First-principles data

Sc4InN5 (space group R-3m), +0.75% uniaxial strain along [11-20] by PET-MAD-S 1.6 (machine-learned potential) -> E_strained − E_unstrained 0.738 meV per atom, uniaxial normal stress (compression negative) 2.722 GPa
GaAs (space group P63mc), on the lattice of InAs by PBEsol (remark: doubtful) -> c44 26.60 GPa, Poisson's ratio (Hill) 0.050, polycrystalline longitudinal elastic wave velocity vl 3.809 km s⁻¹, vt (polycrystal) 2.621 km s⁻¹, Debye temperature from elastic constants 279.5 K; vs lab value: unstrained GaAs (F-43m): Poisson's ratio = 0.24, longitudinal speed of sound = 5.24 km/s, transverse speed of sound = 3.35 km/s (300 K); unstrained GaAs (phase not stated): Debye temperature = 345 K (listed as high-temperature value)
Al3P2As (space group #156) by r2SCAN -> hole conductivity effective mass (directional harmonic mean) 0.335 m0, isotropic shear modulus μ (Hill approximation) 49.30 GPa, VRH Young's modulus 124.0 GPa, c11 160.4 GPa, c12 52.87 GPa
tungsten molybdenum zirconium sulfide W2MoZrS8 (space group #187) by optB88-vdW -> electronic DOS in a window of about ±0.4 eV centered on the Fermi energy 0.150 states/eV per atom
lead tin hafnium oxide Pb2SnHf3O9 (space group #164) by PBEsol -> conduction-band effective mass 0.27 m0
hcp Ag (space group P63/mmc) by EAM (force field) (remark: without LO-TO splitting) -> maximum zone-center phonon frequency (no LO-TO splitting) 166 cm-1
In2BAlN4 (space group I-4) by HSE06 -> calculated Eg^dir 2.646 eV
barium zirconium tin oxide Ba2ZrSnO6 (space group #123), (001) in-plane biaxial strain of +0.5% by PBEsol -> conduction-band effective mass 0.31 m0
wurtzite AlSb (space group #186) by MACE-MPA-0+D3(BJ) (machine-learned potential) (remark: without LO-TO splitting) -> maximum zone-center phonon frequency (no LO-TO splitting) 294 cm-1; vs lab value: AlSb (F-43m): highest zone-centre phonon = 319 cm⁻¹ (infrared reststrahlen reflectivity)
Ti2SiGe (space group #12) by r2SCAN (remark: without LO-TO splitting) -> maximum zone-center phonon frequency (no LO-TO splitting) 353 cm-1
BaIn2SbP (space group P63mc) by PBE -> isotropic shear modulus μ (Hill approximation) 22.96 GPa, VRH Young's modulus 57.11 GPa, c11 66.42 GPa, c12 21.49 GPa, c13 22.37 GPa
intermetallic BeAl (space group #187), at 4 GPa by revPBE -> electronic DOS in a window of about ±0.2 eV centered on the Fermi energy 0.366 states/eV per atom, mean magnitude of the group velocity on the Fermi surface 12.12 10⁵ m/s
intermetallic Ca7La (space group #187), biaxially strained by -3% in the (0001) plane, cell otherwise fixed by TPSS -> electronic DOS in a window of about ±0.2 eV centered on the Fermi energy 1.445 states/eV per atom
intermetallic Co2AgAl (space group #225) by PBEsol -> crystal density 8.406 g/cc, mean nearest-neighbor separation 2.531 Å, a 5.845 Å, average distance from the Ag site to its 8 nearest neighbors 2.531 Å
NbSiC2 (space group #8) by LDA -> electronic DOS in a window of about ±0.4 eV centered on the Fermi energy 0.266 states/eV per atom
NiAs-type TiSb, under uniaxial strain of +3% in the [0001] direction, other dimensions fixed by LDA -> electronic DOS in a window of about ±0.2 eV centered on the Fermi energy 0.976 states/eV per atom, mean magnitude of the group velocity on the Fermi surface 2.472 10⁵ m/s, E_strained − E_unstrained 9.415 meV per atom, uniaxial normal stress (compression negative) 4.272 GPa